With MACE-MPA-0 (machine-learned potential), we obtain for TaW₇ in Cmmm a heat of formation of -0.03 eV per atom. With DFT (PBE), we obtain for Li₂AuCl₃ in P-3m1 a theoretical minimum direct energy gap of 1.958 eV. With DFT (PBE), we obtain for KSbN₂O₈ in R-3 a lowest Γ-point phonon frequency excluding acoustic modes (imaginary reported as negative) of 44.18 cm-1. With DFT (PBEsol), we obtain for an isolated sheet of ordered Mg₀.₅Cd₀.₅I₂ a theoretical VBM–CBM gap of 2.29 eV. With rigid-ion Morse (force field), we obtain for Sr2ZrGeO6 in Fm-3m a V/N of 12.7 Å³/atom. Calculations on PdCo₅ in P-6m2 (-2.4% (11-20) biaxial strain) with DFT (PBE) yield an ε_zz (z normal to the (11-20) plane) of 2.408 %. Calculations on ZrGeSiO6 in P2 with DFT (PBE) yield a CBM effective mass of 0.91 m_0. With DFT-LDA, we obtain for PbGeO₂ in P4/nmm a CBM effective mass of 0.34 m_0. In experiments on RbAu5 (P6/mmm), a = 5.76, c = 4.448 Å (diffraction). Calculations on RbAu₅ in P6/mmm with DFT-LDA yield a crystal density of 14.40 g/cm^3, a mean nearest-neighbour distance of 2.837 Å, a lattice parameter a of 5.686 Å, a lattice parameter c of 4.408 Å and a mean distance d_avg of the 18 nearest atoms from the Rb site of 3.493 Å. Calculations on Hg₃SSe₂ in Imm2 with PET-MAD-S 1.6 (machine-learned potential) yield a heat of formation of -0.25 eV per atom. With PET-MAD-S 1.6+D3(BJ) (machine-learned potential), we obtain for HfPtS₄ in C2/m a lowest Γ-point phonon frequency excluding acoustic modes (imaginary reported as negative) of -31.50 cm-1. Calculations on CoFeNi₂ in P4mm (+2% [001] uniaxial strain, lateral dimensions fixed) with DFT (PBE) yield a mean nearest-neighbour distance of 2.487 Å, a minimum first-shell coordination distance d_min of Ni of 2.486 Å and a longest Ni bond length in the first coordination shell of 2.543 Å.